Simulation summary

Task: estimate the MACE-MPA-0 (machine-learned potential) result for monocalcium silicate (space group Cmcm).
Answer: volume 9.7 Å³/atom
Experimentally, CaSiO3 (P-1) has a volume of 13.23 Å³/atom (diffraction).

Task: estimate the r2SCAN meta-GGA result for Pb<sub>2</sub>AlZr<sub>5</sub> (space group I4/mcm).
Answer: volume 22.3 Å³/atom

Q: What does r2SCAN meta-GGA give for CuPt<sub>3</sub>CaBa (space group R3m)?
A: The volume is 19.5 Å³/atom.

Task: estimate the HSE06 hybrid DFT result for AgLiCdSiS4 (space group I-4).
Answer: volume 21.4 Å³/atom

Q: What does rVV10 give for LaBrI2 (space group Cmcm)?
A: The volume is 37.4 Å³/atom.

Task: estimate the r2SCAN meta-GGA result for AuAgCs<sub>2</sub>Cl<sub>6</sub> (space group I4/mmm).
Answer: volume 29.6 Å³/atom
In the lab, AuAgCs2Cl6 (I4/mmm) shows a volume of 29.98 Å³/atom (diffraction).

Q: What does SevenNet-l3i5 (machine-learned potential) give for MgBeZn2O4 (space group I-42m)?
A: The volume is 10.8 Å³/atom.

Q: What does MEAM (force field) give for Ag7Cu2 (space group P-1)?
A: The volume is 15.7 Å³/atom.

Task: estimate the vdW-DF2 result for Pb<sub>2</sub>Sn<sub>2</sub>Ir (space group Pnc2).
Answer: volume 29.6 Å³/atom

Q: What does r2SCAN meta-GGA give for chalcostibite CuSbS2 (space group Pnma)?
A: The volume is 20.9 Å³/atom.
When it is measured, the volume is 20.70 Å³/atom (diffraction).

Q: What does DFT (PBEsol) give for cubic LaAlO3 (space group Pm-3m)?
A: The volume is 10.7 Å³/atom.
In experiments on it, the volume is 11.08 Å³/atom (diffraction).

Task: estimate the N12 result for Tl4CdHgSe4 (space group P2/m).
Answer: volume 31.8 Å³/atom

Q: What does HSE06 hybrid DFT give for Mg2AgInSe4 (space group I-42m)?
A: The volume is 27.2 Å³/atom.

Task: estimate the DFT (PBEsol) result for Ni<sub>2</sub>CoFe<sub>2</sub> (space group R-3m).
Answer: volume 10.7 Å³/atom

Task: estimate the HSE06 hybrid DFT result for BiSn<sub>2</sub>AuNi<sub>3</sub> (space group P1).
Answer: volume 17.8 Å³/atom

Q: What does DFT (PBEsol) give for Fe<sub>3</sub>V<sub>2</sub>Si (space group P6<sub>3</sub>/mmc)?
A: The volume is 11.5 Å³/atom.

Task: estimate the MACE-MPA-0 (machine-learned potential) result for Ga<sub>2</sub>CaAsPO<sub>7</sub> (space group R3).
Answer: volume 15.7 Å³/atom

Task: estimate the MACE-MPA-0 (machine-learned potential) result for Ni<sub>3</sub>V<sub>4</sub> (space group P6/mmm).
Answer: volume 12.2 Å³/atom

Q: What does Stillinger-Weber (force field) give for Cd<sub>2</sub>SSe (space group I-42d)?
A: The volume is 26.2 Å³/atom.

Q: What does MACE-MPA-0 (machine-learned potential) give for AlGaZnO<sub>4</sub> (space group Imma)?
A: The volume is 10.3 Å³/atom.

Q: What does HSE06 hybrid DFT give for IrFeV<sub>6</sub> (space group Pm-3)?
A: The volume is 12.7 Å³/atom.

Q: What does r2SCAN meta-GGA give for Al<sub>3</sub>FeZr<sub>3</sub>Si<sub>2</sub> (space group P-62m)?
A: The volume is 16.5 Å³/atom.

Task: estimate the DFT (PBEsol) result for Ni<sub>2</sub>MoSi<sub>3</sub> (space group Pmc2<sub>1</sub>).
Answer: volume 12.7 Å³/atom

Task: estimate the MACE-MPA-0 (machine-learned potential) result for Al<sub>8</sub>Rh<sub>3</sub>Ni (space group Pm-3m).
Answer: volume 16.5 Å³/atom